Calculated properties

crystal, space group, system, method, result, experiment
CdSr2Ba3O6, C2, -, r2SCAN meta-GGA, average electron effective mass 0.40 mₑ, -
Ti2BiAs, R-3m, -, SCAN+rVV10, V/N 19.7 Å³/atom, -
Al2Co3Cu, P4/mmm, using the TiCo3Al2 cell parameters, DFT-LDA, magnetization M 0.16 μ_B/atom, -
Ba6SbP5, P31m, -, PET-OMat-S (machine-learned potential), softest optical mode frequency at q = 0 (negative if unstable) 55.86 1/cm, -
Eu2STe, P4/mmm, +1% uniaxial strain along [100], r2SCAN meta-GGA, V/N 30.6 Å³/atom, -
GeV5C5Sn, Pmm2, -, r2SCAN meta-GGA, calculated density 5.123 g/cm3; ⟨dNN⟩ 2.011 Å; cell length a 3.276 Å; unit cell dimension b 3.277 Å; lattice parameter c 15.28 Å; d_avg (V site to first-shell neighbours) 1.953 Å, -
C4H4GaI3N2, P-1, -, HSEsol+SOC, computed Eg (direct) 3.153 eV, -
V6Ti2SiGe3, C2, -, MACE-MPA-0 (machine-learned potential), softest optical mode frequency at q = 0 (negative if unstable) 96.03 1/cm, -
Pt2Zr, Immm, -, AM05, DOS near EF (about ±0.2 eV) 0.585 states/eV per atom; ⟨vF⟩ 3.806 10⁵ m/s, -
TiRuNi3Al3, Amm2, +1.6% uniaxial strain along [100], r2SCAN meta-GGA, "DOS near EF (about ±0.2 eV) 0.590 states/eV per atom; elastic strain energy 2.286 meV per atom; uniaxial stress (+ tensile, − compressive) 4.026 GPa", -
GaB3NPAs2, Cm, -, DFT (PBEsol), V/N 12.6 Å³/atom, -
SnAg2Mn, Fm-3m, using the MnPd2Sn cell parameters, DFT (PBEsol), magnetization M 0.98 μ_B/atom, -
ReMoS4, P-6m2, at a pressure of 0.5 GPa, r2SCAN+rVV10, volume change -1.148 %, -
NiPd2Fe3, Imma, biaxially strained by +1.6% in the (001) plane, r2SCAN meta-GGA, DOS near EF (about ±0.4 eV) 0.627 states/eV per atom; spin polarization near EF -58.06 %; maximum spin magnetic moment on a single atom 3.215 μ_B; elastic strain energy 3.663 meV per atom; mean in-plane stress σ∥ (positive = tensile) 2.728 GPa, -
In4BaGeSi2, P4/mmm, using the BaMg4GeSi2 cell parameters, BEEF-vdW, DOS near EF (about ±0.2 eV) 0.486 states/eV per atom, -
SnSSe, Pmn21, -, HSE06+D3, computed band-gap energy 1.56 eV, "SnSSe (alloy, P-3m1): band gap = 1.59 eV (nanostructure, diffuse reflectance)"